DFT results

Fe₃Ir₅(221) [Cmmm]; DFT (r2SCAN) (remark: on (221), C nearest to Ir, O to Fe); barrier to splitting gaseous CO2 in r2SCAN 0.062 eV
Mn₃FeAl₄ [P4/mmm]; DFT (r2SCAN); formation energy -0.30 eV/atom
filled skutterudite LaRu₄Sb₁₂; DFT (r2SCAN); shear modulus 57 GPa; Young's modulus 144 GPa
NaBa4Al2B8O18Br3 [P42nm]; DFT (r2SCAN); volume 14.3 Å³/atom [lab value: volume 13.98 Å³/atom (296 K, diffraction)]
SbAsS₃ [Pnma], Ge substitutional on As (Ge_As); the study of a defect (r2SCAN+rVV10, against HSE06's band edges); defect's formation energy in mid-gap, under the growth that favours it 0.39 eV
Cs2AgNbS4 [Fddd]; r2SCAN+rVV10; volume 31.7 Å³/atom [lab value: volume 32.21 Å³/atom (diffraction)]
Sr2FeUO6 [P21/c]; r2SCAN+U; density 6.68 g/cm³; energy above competing phases 45 meV/atom
Li₄Mn₂Si₃O₁₀ [C2/c]; r2SCAN+U; volume 11.0 Å³/atom
Ti₅C₃As₂ [R3̄m]; DFT (r2SCAN); density 5.60 g/cm³; energy above competing phases 6 meV/atom; cohesive energy 6.21 eV/atom; states at Fermi level 0.60 per eV per atom
MgB₇ [Imma], Cu interstitial (Cuᵢ); DFT (r2SCAN); volume that one added Cu atom takes up 9.1 Å³; change of the cell's net moment with one Cu atom added 0.00 μB
AlB2-type TiB₂(0001) [P6/mmm]; DFT (r2SCAN); surface energy 4.42 J/m2
alpha-Zn₃P₂ [P4₂/nmc]; hybrid DFT (HSE06); calculated band gap 1.20 eV [lab value: band gap 1.5 eV (300 K, direct)]
ScHf₅N₆ [C2/m]; DFT (PBEsol); magnetic moment 0.00 μB/atom
chalcostibite-type CuSbSe₂; r2SCAN+D4; density 6.05 g/cm³; energy above competing phases -9 meV/atom
MnNb2O6 [Pbcn], (110) surface; DFT (r2SCAN); surface energy 1.01 J/m2
half-Heusler ScRhTe; r2SCAN+rVV10; formation energy -1.20 eV/atom
TiGa₂Al [P4/mmm]; DFT (r2SCAN); density 5.82 g/cm³; energy above competing phases 72 meV/atom; cohesive energy 3.85 eV/atom; states at Fermi level 0.55 per eV per atom
L10 TiGa(211) [P4/mmm]; DFT (LDA); surface energy 2.00 J/m2
La₂₀Ag₃CuS₃₂(110) [I4̄]; DFT (r2SCAN) (remark: perhaps lowered by a distortion); surface energy 0.63 J/m2
Sm₄Mg₃Al(112̄0) [R3̄m]; DFT (r2SCAN); surface energy 1.01 J/m2
Y₃MoO₆ [R3̄], neutral Mo vacancy defect (Vac_Mo); r2SCAN+U; change of the net moment by a vacancy 4 μB
CrNbSe₅ [P2₁/m]; r2SCAN+rVV10; volume 21.6 Å³/atom
Ba₂In₅P₅(103) [Pnma]; r2SCAN+rVV10; surface energy 0.80 J/m2
InSbSe3 [Cmc21]; the study of doping limits (r2SCAN+rVV10, against HSE06's band edges); n-type doping limit below the conduction-band bottom -0.03 eV; p-type doping limit above the valence-band top -0.49 eV